crystal & space group & system & theory & remark & calculated E$_{g}$ [eV] & measured \\
\hline
Si3N4 & I-43d & on the lattice of Ge3N4 & HSE06@PBE & - & 3.90 & unstrained Si3N4 (amorphous): band gap 5.0 eV (stoichiometric) \\
PbFCl & F$\bar{4}$3m, No. 216 & - & HSE06@PBE & - & 4.77 & PbFCl (P4/nmm): band gap 5.2 eV (single crystal, reflection spectroscopy) \\
HfZrO4 & R-3m & - & PBE0@PBE & - & 6.18 & - \\
TaZrCN & R3m & - & rVV10 & - & 0.00 & - \\
cubic AlP & - & - & GW (G₀W₀@PBEsol) & - & 2.37 & band gap 2.45 eV (300 K, indirect) \\
BaPbTi$_{2}$O$_{6}$ & Pmm2, No. 25 & ε_[001] = +1%, uniaxial & DFT-PBEsol & - & 2.04 & - \\
rock-salt NbC & - & at 4.5 gigapascals & DFT-PBEsol & - & 0.00 & NbC (Fm-3m) at ambient pressure: band gap 0 eV (a metal, no gap) \\
GaBNAs & P3m1 & at 1 GPa & rev-vdW-DF2 & - & 0.00 & - \\
TaMoN$_{2}$ & P3m1, No. 156 & ε_[0001] = -1%, uniaxial & DFT-PBEsol & - & 0.00 & - \\
ZrSn$_{3}$C$_{4}$ & P$\bar{4}$3m, No. 215 & ε_[001] = +1.5%, uniaxial & DFT (LDA) & - & 1.50 & - \\
Sc$_{2}$TaNbO$_{8}$ & P2, No. 3 & uniaxial ε_[001] = -2.25%, ε$_{⊥}$ = 0 & r²SCANh & - & 5.12 & - \\
TiSi$_{2}$C$_{3}$ & P3m1, No. 156 & - & PW91 & - & 1.18 & - \\
ordered Sc$_{0.75}$Al$_{0.25}$N & Cmmm, No. 65 & ε_[001] = +1%, uniaxial & DFT-PBE & - & 0.27 & - \\
In$_{7}$GaGeSe$_{7}$ & P3m1, No. 156 & - & rev-vdW-DF2 & - & 0.00 & - \\
wurtzite GaN & P63mc & - & GW (G₀W₀@PBE) & - & 2.62 & band gap 3.4 eV (bulk) \\
LiBSe$_{2}$ & P3m1, No. 156 & - & r²SCAN0 & - & 1.70 & - \\
PbBi2TiO6 & R3 & -1% biaxial strain in the (0001) plane & DFT (r2SCAN) & - & 2.40 & - \\
La$_{2}$YLuO$_{6}$ & P3m1, No. 156 & -0.75% isotropic strain within the (0001) plane & DFT-PBE & - & 4.12 & - \\
PtCoOSe & R3m & +1.5% uniaxial strain along [1-100] & DFT-PBE & - & 0.00 & - \\
ordered Mg$_{0.5}$Zn$_{0.5}$O & P4/mmm, No. 123 & - & GW (G₀W₀@PBE) & - & 2.87 & Mg0.5Zn0.5O (alloy): band gap 4.5 eV (film, metastable solid solution) \\
CsRbPt3S4 & Cmmm & - & LAK & - & 1.83 & - \\
AgIn$_{2}$ & I4/mmm, No. 139 & - & AM05 & - & 0.00 & AgIn2 (C16, I4/mcm): band gap 0 eV (a metal, no gap) \\
ordered ZnS$_{0.75}$Te$_{0.25}$ & Cm, No. 8 & - & DFT-PBE & - & 0.81 & - \\
WMoSSe$_{3}$ & P3m1, No. 156 & -3% isotropic strain within the (0001) plane & HSE06@PBE & - & 0.98 & - \\
Ta$_{5}$B$_{2}$Si & I4/mcm, No. 140 & same cell size and shape as V$_{5}$B$_{2}$Si & vdW-DF & - & 0.00 & - \\
reidite (ZrSiO4) & I41/a & - & PBE0@PBE & - & 7.05 & ZrSiO4 (I41/amd): band gap 7.1 eV (estimate from synchrotron-excited luminescence spectra) \\
PbSrHfTiO$_{6}$ & Pmm2, No. 25 & same cell size and shape as BaSrHfTiO$_{6}$ & PW91 & - & 2.54 & - \\
AlB$_{3}$N$_{4}$ & Imm2, No. 44 & - & HSE06@PBE & - & 3.91 & - \\
rhombohedral BiFeO$_{3}$ & R3c, No. 161 & ε_[0001] = -1%, uniaxial & PBE+U & - & 2.13 & - \\
CrNbS$_{4}$ & P$\bar{6}$m2, No. 187 & +1% isotropic strain within the (0001) plane & revTPSS & doubtful & 0.00 & - \\
Pb2GeSiO8 & P-4m2 & - & AM05 & - & 0.00 & - \\
HfNb$_{2}$O$_{6}$ & I4/mmm, No. 139 & - & DFT (LDA) & - & 0.00 & - \\